## monoclinic LaVO4
r2SCAN results
cell volume per atom: 14 Å³ per atom
lab value: volume = 13.91 Å³/atom (diffraction)

## Mg5TeSe4 (I-4m2)
r2SCAN results
cell volume per atom: 28 Å³ per atom

## Er2FeGa8 (P4/mmm)
r2SCAN results
cell volume per atom: 18 Å³ per atom

## HfAsTe (Immm)
r2SCAN results
cell volume per atom: 22 Å³ per atom

## HfCrSi (Pnma)
r2SCAN results
cell volume per atom: 16 Å³ per atom

## Li5GeP3 (C2/c)
r2SCAN results
cell volume per atom: 17 Å³ per atom

## Hf2TlN (P63/mmc)
r2SCAN results
cell volume per atom: 17 Å³ per atom

## MgSc16Ge7Se32 (P-43m)
HSEsol results
cell volume per atom: 25 Å³ per atom

## VSbO5 (P212121)
r²SCAN+U results
cell volume per atom: 15 Å³ per atom

## Li2Sn2S3 (C2/m)
r²SCAN+rVV10 results
cell volume per atom: 24 Å³ per atom

## CdZn3Se4 (P-43m)
r²SCAN+rVV10 results
cell volume per atom: 24 Å³ per atom

## BaGaBi2 (Cmcm)
r2SCAN results
cell volume per atom: 35 Å³ per atom

## Be15ZnSi16As32 (I-4)
r²SCANh results
cell volume per atom: 19 Å³ per atom

## CaReB4 (Cmmm)
r2SCAN results
cell volume per atom: 10 Å³ per atom

## Ta2V3Os (R-3m)
r2SCAN results
cell volume per atom: 15 Å³ per atom

## Mg3Pd20P6 (Fm-3m)
r2SCAN results
cell volume per atom: 15 Å³ per atom

## Zr6O (R-3), treated as non-magnetic
r2SCAN results
cell volume per atom: 20 Å³ per atom

## Ag2SnTeS2 (Cmc21)
HSE06+D3 results
cell volume per atom: 26 Å³ per atom

## Sr3Ga2O6 (P1)
r2SCAN results
cell volume per atom: 16 Å³ per atom

## Hg2CdTe2Se (P3m1)
r2SCAN results
cell volume per atom: 33 Å³ per atom

## Ca2Cu2HfS5 (C2/m)
HSE06 results
cell volume per atom: 22 Å³ per atom

## Bi8Te3 (R-3m)
r2SCAN results
cell volume per atom: 36 Å³ per atom

## AgCuCdSiTe4 (I-4)
r2SCAN results
cell volume per atom: 30 Å³ per atom

## orthorhombic Co2Si
PBEsol results
cell volume per atom: 10 Å³ per atom
lab value: volume = 10.89 Å³/atom (diffraction)